{"formula": "monoclinic molybdenum tribromide", "sg": "C2/m", "xc": "HSE06 hybrid DFT", "net magnetic moment [μB per atom]": 0.00}
{"formula": "RbTlCuAuI4", "sg": "C2", "case": "-0.5% uniaxial strain along [100]", "xc": "HSE06 hybrid DFT", "remark": "doubtful: the k-points may have missed a band edge, or a crossing of bands", "calculated smallest direct gap [eV]": 3.816}
{"formula": "rhombohedral CGeSi8", "sg": "R3m", "xc": "DFT (PBEsol)", "elastic constant C33 [GPa]": 224.0, "elastic constant C44 [GPa]": 55.32, "Poisson's ratio (Hill average)": 0.255, "Vickers hardness (empirical estimate) [GPa]": 8.534, "longitudinal speed of sound in a polycrystal [km/s]": 7.818, "transverse speed of sound in a polycrystal [km/s]": 4.485}
{"formula": "trigonal BaNiBiO6", "sg": "P312", "case": "lattice fixed to that of BaPtBiO6", "xc": "r2SCAN meta-GGA", "remark": "without LO-TO splitting", "highest zone-center phonon frequency [cm⁻¹]": 573}
{"formula": "cubic Na8SeS3", "sg": "Pm-3m", "xc": "mBJ", "mean electron effective mass [electron masses]": 0.43}
{"formula": "Sc3Te2S2", "sg": "C2/m", "xc": "HSE06 hybrid DFT", "volume [Å³ per atom]": 23.6}
{"formula": "Sb", "sg": "I4/mmm", "xc": "DFT (PBEsol)", "volume [Å³ per atom]": 26.3, "lab value": "Sb (R-3m): volume = 30.21 Å³/atom (299 K, diffraction)"}
{"formula": "rhombohedral Pt2Au3", "sg": "R-3m", "case": "(0001) plane strained biaxially by +2%, remaining dimensions unchanged", "xc": "r2SCAN meta-GGA", "lowest optical phonon at the zone centre (negative if imaginary) [cm⁻¹]": 29.02}
{"formula": "tetragonal LaNb2Ru3", "sg": "P4/mmm", "xc": "MS-B86bl", "remark": "doubtful: it includes the strain energy of another functional's geometry", "formation energy [eV per atom]": -0.24}
{"formula": "half-Heusler ZrCoBi", "case": "ε_[110] = +1%, uniaxial", "xc": "r2SCAN meta-GGA", "density [g/cm³]": 10.04, "mean distance to the nearest neighbour [Å]": 2.669, "shortest distance from Zr to its first shell of neighbours [Å]": 2.666, "longest distance from Zr to its first shell of neighbours [Å]": 2.697, "mean transverse strain [%]": -0.286}
{"formula": "AuInTe2", "sg": "I-42d", "xc": "DFT (PBEsol)", "elastic constant C44 [GPa]": 22.92, "Poisson's ratio (Hill average)": 0.356, "longitudinal speed of sound in a polycrystal [km/s]": 3.155, "transverse speed of sound in a polycrystal [km/s]": 1.494, "elastic Debye temperature [K]": 156.6}
{"formula": "tetragonal Ba2TaSnO6", "sg": "P4/mmm", "case": "ε_[110] = +1.5%, uniaxial", "xc": "MACE-MPA-0 (machine-learned potential)", "lowest optical phonon at the zone centre (negative if imaginary) [cm⁻¹]": -90.95}
{"formula": "double perovskite barium lutetium tantalate", "xc": "SCAN+rVV10", "volume [Å³ per atom]": 14.6}
{"formula": "trigonal Zr3SeTe5", "sg": "P3m1", "case": "(0001) plane strained biaxially by +1.6%, remaining dimensions unchanged", "xc": "mBEEF", "density of states within about 0.2 eV of the Fermi level [states/eV per atom]": 0.162}
{"formula": "tetragonal Sr2RhAuN", "sg": "P4/mmm", "xc": "SCAN+rVV10", "volume [Å³ per atom]": 21.6}
{"formula": "trigonal Si2GeSn", "sg": "P3m1", "case": "(10-10) biaxial strain, ε = -1%", "xc": "DFT (PBEsol)", "density of states within about 0.2 eV of the Fermi level [states/eV per atom]": 0.144, "energy relative to the unstrained cell [meV/atom]": 2.098, "mean in-plane stress, positive in tension [GPa]": -1.418}